Simulation summary

PBE+D3(BJ) predicts that a (010)-oriented surface of ordered Ge<sub>0.5</sub>Si<sub>0.5</sub>O<sub>2</sub> [Cmmm] (t<sub>film</sub> = 6.1 Å) has a computed band gap of 2.41 eV.
DFT (PBE) predicts that a neutral vacancy on the oxygen sublattice (next to 2 Ir and 1 Ru) in tungsten ruthenium iridium oxide WRuIr<sub>2</sub>O<sub>8</sub> [Cmmm] (24-site supercell) has an avg. 1NN radial relaxation around the defect (+ outward, − inward) of -0.070 angstrom and a largest displacement of a host atom of 0.112 angstrom.
r2SCAN meta-GGA predicts that a (11-20)-oriented surface of Sn<sub>2</sub>Si<sub>3</sub>C<sub>4</sub>Ge [P3m1] (t<sub>film</sub> = 6.9 Å) has an E<sub>vac</sub> − E<sub>CBM</sub> of 4.44 eV.
SevenNet-l3i5 (machine-learned potential) predicts that an antimony atom occupying a tin lattice site in Mg<sub>2</sub>SnGeO<sub>6</sub> [R3] (1 of 4 replaced) has a substitution energy E<sub>sub</sub> of 1.07 eV.
PW91 gives Ge<sub>3</sub>Sn<sub>2</sub>SiN<sub>8</sub> [Pm] an electron effective mass m* of 0.23 m0.
r2SCAN meta-GGA gives a (111)-oriented surface of dilithium oxide [Fm-3m] (t<sub>film</sub> = 7.9 Å) a mean NN distance of 1.968 angstrom, a distance between the top and bottom atomic planes of the slab of 6.518 angstrom and a shortest interatomic distance d<sub>min</sub> of 1.964 angstrom.
PBE0@PBE predicts that a 2D sheet of Bi<sub>5</sub>SbTe<sub>9</sub> [Cm] (number of layers: 2) has a computed minimum vertical band gap of 1.436 eV.
DFT (PBEsol) predicts that neutral antisite palladium on the nickel sublattice (next to 5 Ni and 7 Pd) in PdNi intermetallic [C2/m] (24-site supercell) has an avg. 1NN radial relaxation around the defect (+ outward, − inward) of 0.044 angstrom and a largest displacement of a host atom of 0.097 angstrom.
DFT (PBEsol) gives PbAs2O6 [P-31m] an average volume per atom of 12.8 Å³/atom.
PET-OMAD-S (machine-learned potential) predicts that the indium gallium phosphide In<sub>5</sub>GaP<sub>6</sub> [P31m] has an incompressibility of 66 GPa.
PET-MAD-S 1.6 (machine-learned potential) predicts that the (11-20) surface of BiPd [P63/mmc] (6.5 Å film) has an E<sub>surf</sub> of 0.80 J m⁻².
DFT (PBE) gives the (11-20) surface of Cu2InAlSe4 [P-3m1] (5.9 Å film) an ionization energy of 5.49 eV.
DFT (PBEsol) predicts that a (110)-oriented surface of silicon(IV) oxide [C222<sub>1</sub>] (t<sub>film</sub> = 13.1 Å) has an E<sub>surf</sub> of 1.69 J m⁻². Experiment gives SiO2 (amorphous) a mean surface energy of 0.259 J/m² (296 K, surface enthalpy, dried precipitated silica gel, heat of solution calorimetry).
MACE-MPA-0 (machine-learned potential) gives a (110)-oriented surface of nickel (t<sub>film</sub> = 4.9 Å) an E<sub>surf</sub> of 2.68 J m⁻². When Ni (Fm-3m) is measured, the mean surface energy is 2.28 J/m².
DFT (PBEsol) gives a (11-20)-oriented surface of A-type yttrium sesquioxide [P-3m1] (t<sub>film</sub> = 3.6 Å) an ionization energy of 4.60 eV.
HSE06@PBE gives the (110) surface of chalcopyrite ZnSnP2 [I-42d] (6.0 Å film) an E<sub>vac</sub> − E<sub>CBM</sub> of 4.94 eV. Experiment gives ZnSnP2 (chalcopyrite, I-42d) an electron affinity of 4.25 eV.
revPBE gives the (001) surface of orthorhombic NiGe [Pnma] (5.7 Å film) a computed band gap of 0.00 eV.
r2SCAN meta-GGA predicts that a (001)-oriented surface of anatase hafnium(IV) oxide (t<sub>film</sub> = 7.8 Å) has an E<sub>vac</sub> − E<sub>CBM</sub> of 1.89 eV. Experimentally, HfO2 (phase not stated) has an electron affinity of 2.5 eV.
rSCAN gives a (001)-oriented surface of ordered Ge<sub>0.2</sub>Si<sub>0.8</sub> [C2/m] (8.3-Å-thick slab passivated with hydrogen) an ionization energy of 5.27 eV.
DFT (PBEsol) predicts that the (110) surface of rock-salt TiN [Fm-3m] (8.9 Å film) has a work function Φ of 3.13 eV. As measured, TiN (Fm-3m) has a work function of 4.6 eV.
PET-OMat-S (machine-learned potential) gives the titanium cobalt palladium germanide Ti<sub>3</sub>CoPd<sub>2</sub>Ge<sub>3</sub> [Amm2] an incompressibility of 150 GPa.
DFT-LDA predicts that NbSe2 [R-3m] has a ΔE<sub>f</sub> of -0.84 eV atom⁻¹.
AM05 gives Cd5ZnSe3Te3 [Cm] an electron effective mass m* of 0.06 m0.
AM05 gives a (11-20)-oriented surface of Al<sub>2</sub>AsBi [P3m1] (t<sub>film</sub> = 12.8 Å) a computed band gap of 0.66 eV.
r²SCAN+D3(BJ)-ATM predicts that an yttrium atom occupying a zirconium lattice site in monoclinic zirconium(IV) oxide [P2<sub>1</sub>/c] (1 of 8 replaced) has a computed largest E<sub>g</sub> near the Fermi energy of 4.335 eV and a computed electronic gap between occupied and empty levels of 0.000 eV. As measured, undoped ZrO2 (P21/c) has a band gap of 5.5 eV.
DFT-LDA gives a sheet of CrPt3Se8 [P2/m] (2 layers) a net magnetic moment μ of 0.22 μ_B/atom.
DFT-LDA predicts that ordered Ta<sub>0.75</sub>Nb<sub>0.25</sub>P [C2] has an average volume per atom of 15.2 Å³/atom.
r²SCAN+rVV10 predicts that a 2D sheet of iron diiodide [P-3m1] (number of layers: 3) (remark: not the ground state) has a DOS within ~0.2 eV of E<sub>F</sub> of 0.887 states/eV per atom, a spin polarization near the Fermi level of -100 % and a maximum site-projected spin moment of 3.505 Bohr magnetons.
DFT (PBE) gives ScAgSn [P-62m] an average volume per atom of 21.9 Å³/atom. Measurements on it find a volume of 20.94 Å³/atom (293 K, diffraction).
DFT-LDA predicts that In<sub>2</sub>SiGeO<sub>7</sub> [Cm] has an electron effective mass m* of 0.31 m0.
DFT (PBE) predicts that a (11-20)-oriented surface of LuScSbBi [R3m] (t<sub>film</sub> = 6.4 Å) has a mean NN distance of 2.943 angstrom, a distance between the top and bottom atomic planes of the slab of 4.769 angstrom and a shortest interatomic distance d<sub>min</sub> of 2.851 angstrom.
DFT (PBE) gives a boron atom occupying a silicon lattice site in SnGeSi [P-3m1] (1 of 8 replaced) (remark: doubtful: it includes the strain energy of another functional's geometry) a substitution energy E<sub>sub</sub> of 1.37 eV.